Simulation summary

Task: estimate the PET-OMat-S (machine-learned potential) result for In5NP3As (Cc) (Cc order with 47% unlike pairs).
Answer: volume per atom 25 A^3/atom

Q: What does DFT (PBE) give for Ta3SnS6 (P63/mcm) (-1% biaxial strain in the (0001) plane)?
A: The volume per atom is 21 A^3/atom.

Task: estimate the DFT (r2SCAN) result for Ag6AuPd (P4/mmm).
Answer: volume per atom 17 A^3/atom

Q: What does DFT (r2SCAN) give for rock-salt HfC (Fm-3m)?
A: The volume per atom is 12 A^3/atom.

Task: estimate the r2SCAN+D3(BJ) result for S2Se2TaW (P-6m2) (under biaxial strain of +3% in the (0001) plane, other dimensions fixed).
Answer: average nearest-neighbour interatomic distance 2.522 angstrom, distance from tungsten to the closest atom in its first coordination shell 2.554 angstrom and maximum first-shell bond length around tungsten 2.554 angstrom

Q: What does GFN1-xTB (tight binding) give for 2H-Se2W ((0001) plane strained biaxially by +0.75%)?
A: The volume per atom is 19 A^3/atom.
Experimentally, unstrained Se2W (P63/mmc) has a volume of 20.26 Å³/atom (diffraction).

Q: What does hybrid DFT (HSE06) give for a 2D sheet of MoSeTe?
A: The calculated electronic band gap is 1.7 eV.

Q: What does DFT (PBEsol) give for MnP (Pnma) (in the MnAs lattice)?
A: The magnetic moment is 0.8 μ_B/atom.
As measured, unstrained MnP (MnP type, Pnma) has a saturation moment per atom of 0.65 μB (saturation magnetisation).